Computed values

formula  space group  system  theory  remark  result  experiment
Fe<sub>2</sub>Co<sub>3</sub>MnNi<sub>2</sub>  Pmmm  -  PET-OMat-S (machine-learned potential)  -  bulk modulus K 125 GPa  -
Ga<sub>5</sub>AlAs<sub>6</sub>  P3m1  -1.2% (0001) biaxial strain  HSE06@PBE  -  calculated lowest direct bandgap 1.522 eV  -
Cu<sub>3</sub>In<sub>2</sub>AlO<sub>6</sub>  C2/m  -  GGA-PBEsol  -  bulk modulus K 146 GPa  -
Sr<sub>2</sub>ZrTiO<sub>6</sub>  P4mm  -  MS2  -  calculated lowest direct bandgap 3.003 eV  -
příbramite (CuSbSe<sub>2</sub>)  -  -1% (010) biaxial strain  GGA-PBE  -  volume per atom 24 Å^3/atom  -
Sr<sub>2</sub>TiSnO<sub>6</sub>  P4/mmm  under an applied pressure of 3 GPa  rigid-ion Morse (force field)  -  volume per atom 13 Å^3/atom  -
InB<sub>7</sub>P<sub>8</sub>  Pmm2  -  LDA  doubtful: it includes the strain energy of another functional's geometry  ΔE<sub>f</sub> 0.3 eV atom⁻¹  -
Au3InGe4  P-3m1  -  PET-MAD-S 1.6 (machine-learned potential)  -  G<sub>H</sub> 11.96 GPa; E<sub>Hill</sub> 33.84 GPa; elastic stiffness coefficient c<sub>11</sub> 85.79 GPa; elastic stiffness coefficient c<sub>12</sub> 55.67 GPa; elastic stiffness coefficient c<sub>13</sub> 55.25 GPa; elastic stiffness coefficient c<sub>33</sub> 94.08 GPa  -
Hg-1223 (HgBa<sub>2</sub>Ca<sub>2</sub>Cu<sub>3</sub>O<sub>8</sub>)  -  -  GGA-PBEsol  -  unit-cell edge length a 3.836 Å; cell parameter along the c axis 15.87 Å; ρ<sub>calc</sub> 6.213 g/cm3; average nearest-neighbor distance 2.098 Å; minimum distance from Ca to its nearest neighbors 2.465 Å; largest Ca–ligand distance in the first coordination shell 2.483 Å  a = 3.857, c = 15.7 Å
Mn<sub>2</sub>CoNiP<sub>2</sub>  P2<sub>1</sub>/m  -  GGA-PBEsol  -  calculated E<sub>gap</sub> 0.0 eV  -
MoSnSe<sub>4</sub>  P-6m2  lattice parameters set to MoReSe<sub>4</sub> values  LDA  -  density of states within about 0.2 eV of the Fermi energy 0.355 states/eV per atom  -
BaC<sub>2</sub>  R-3m  -  GGA-PBEsol  -  ΔE<sub>f</sub> 0.2 eV atom⁻¹  BaC2 (I4/mmm): formation enthalpy -18 kcal/mol (298 K)
Ge<sub>5</sub>C<sub>7</sub>  P3m1  under an applied pressure of 1 GPa  GFN1-xTB (tight binding)  -  volume per atom 11 Å^3/atom  -
YAl2Si2  P-3m1  at 8 GPa  GGA-PBEsol  -  lowest Γ-point phonon frequency excluding acoustic modes (imaginary reported as negative) 167.9 cm⁻¹  -
AlB<sub>4</sub>Sb<sub>5</sub>  R3m  -  GGA-PBEsol  -  density of states within about 0.2 eV of the Fermi energy 0.112 states/eV per atom  -
WMoS<sub>3</sub>Se  Cm  +1.5% (100) biaxial strain  HSE06@PBE  -  calculated E<sub>gap</sub> 1.0 eV  -
Li<sub>4</sub>Rh<sub>2</sub>HgSi  R3m  -  GGA-PBE  -  calculated E<sub>gap</sub> 0.0 eV  -
FeGe<sub>2</sub>  Fmmm  [100], [001] shear strain component = +3%  GGA-PBEsol  -  density of states within about 0.4 eV of the Fermi energy 0.466 states/eV per atom; maximum site-projected spin moment 1.284 μ_B; shearing stress 2.154 GPa  unstrained FeGe2 (I4/mcm): ordered moment 1.2 μB (for Fe)
WCrB<sub>8</sub>  C2/m  -4.5% (100) biaxial strain  LDA  -  density of states within about 0.2 eV of the Fermi energy 0.102 states/eV per atom  -
Fe<sub>3</sub>In  Pm-3m  -  GGA-PBE  -  elastic stiffness coefficient c<sub>12</sub> 133.8 GPa; elastic stiffness coefficient c<sub>44</sub> 105.1 GPa; maximum site-projected spin moment 2.416 μ_B; Poisson's ratio (Voigt–Reuss–Hill average) 0.331  -
Ba<sub>2</sub>OsAlSe<sub>6</sub>  Fm-3m  -  r²SCAN  -  bulk modulus K 67 GPa  -
W<sub>3</sub>VS<sub>8</sub>  P-6m2  -2.25% biaxial strain in (0001), no Poisson relaxation  PBE+D3(BJ)  -  average nearest-neighbor distance 2.375 Å; minimum distance from V to its nearest neighbors 2.324 Å; largest V–ligand distance in the first coordination shell 2.324 Å  -
delta2-MoN  -  under uniaxial strain of +1% in the [11-20] direction  MACE-MPA-0 (machine-learned potential)  -  strain energy 1.554 meV atom⁻¹; uniaxial stress σ (positive in tension) 4.951 GPa  -
A15 Nb<sub>3</sub>Sn  -  -  r²SCAN  -  density of states within about 0.2 eV of the Fermi energy 1.427 states/eV per atom  -